Simulation summary

Compound; Space group; System; Theory; Remark; Computed band gap [eV]; experimental value
In2AlN3; P-3m1; -2.4% uniaxial strain along [0001]; DFT (PBEsol); -; 1.21; -
rock-salt CaSe; Fm-3m; -; HSE06@PBE; -; 3.07; band gap 3.85 eV (NaCl type, single crystal, 2 K, indirect, X conduction band to Γ valence band)
Sr2ZnN2; I4/mmm; at 5 GPa; PBE+D4; -; 0.73; -
HAlO2; Pmn2_1; +3% (001) biaxial strain; HSE06 hybrid DFT; -; 7.28; -
O3-NaScO2; R-3m; +2% (0001) biaxial strain; PW91; -; 4.01; -
zinc-blende GeC; -; -; r2SCAN meta-GGA; -; 1.90; -
ZnTe; F-43m; +3% biaxial strain in the (001) plane, other dimensions held; DFT (PBE); -; 0.74; unstrained ZnTe (F-43m): band gap 2.39 eV (2 K)
rock-salt SrTe; Fm-3m; -; PBE0@PBE; -; 3.08; smallest direct gap 3.6 eV (optical spectroscopy)
zinc-blende InP; F-43m; at 6 GPa; HSE06@PBE; -; 1.80; InP (F-43m) at ambient pressure: band gap 1.42 eV (Varshni fit to 0 K)
chalcopyrite Ga2PAs; I-42d; -; HSE06 hybrid DFT; -; 2.12; Ga2PAs (alloy, F-43m): band gap 2.0 eV (300 K)
α-Zr2N2S; -; at 8 GPa; B3LYP; -; 1.94; Zr2N2S (P63/mmc): optical gap 2.9 eV (film, nanostructure, 99 nm, ellipsometry)
indium bromide InBr; Cmcm; lattice parameters set to InI values; HSE06@PBE; -; 1.76; unstrained InBr (Cmcm): band gap 2.13 eV (single crystal, 2 K, wavelength-modulated absorption)
fluorite SiO2; -; -; PBE0; -; 4.23; SiO2 (phase not stated): band gap 9.0 eV (indirect)
strontium nitride Sr2N; R-3m; -; PBEsol+D3(BJ); -; 0.00; -
Cs2AgBiCl6 double perovskite; Fm-3m; at 4 GPa; HSE06@PBE; -; 2.54; Cs2AgBiCl6 (Fm-3m) at ambient pressure: optical gap 2.61 eV (UV-vis absorption)
perovskite KMgF3; -; -; GW (G₀W₀@PBE); -; 11.44; -
zinc-blende GaSb; F-43m; -; DFT (PBE); doubtful: the gap is so narrow that the bands may be crossed or inverted; 0.08; band gap 0.7 eV (cubic, 300 K)
Mg2Si; Fm-3m; -2.4% uniaxial strain along [111]; DFT (PBE); doubtful: the gap is so narrow that the bands may be crossed or inverted; 0.03; unstrained Mg2Si (Fm-3m): band gap 0.71 eV (polycrystal)
zinc-blende CdS; F-43m; -; GW (G₀W₀@PBEsol); -; 1.87; band gap 2.5 eV
ordered Sc0.5Al0.5N; P3m1; +2.4% (0001) biaxial strain; GW (G₀W₀@PBE); -; 3.82; -
TiVCN; P3m1; -; WC; -; 0.00; -
B2AsSb; P-4m2; -; WC; -; 0.75; -
wurtzite ZnS; -; -; mBJ; -; 3.89; band gap 3.91 eV (2H, 2 K, gap at Gamma)
zinc-blende ZnO; -; -4.5% [111] uniaxial strain; GW (G₀W₀@PBE); -; 1.76; unstrained ZnO (zinc blende, F-43m): band gap 3.27 eV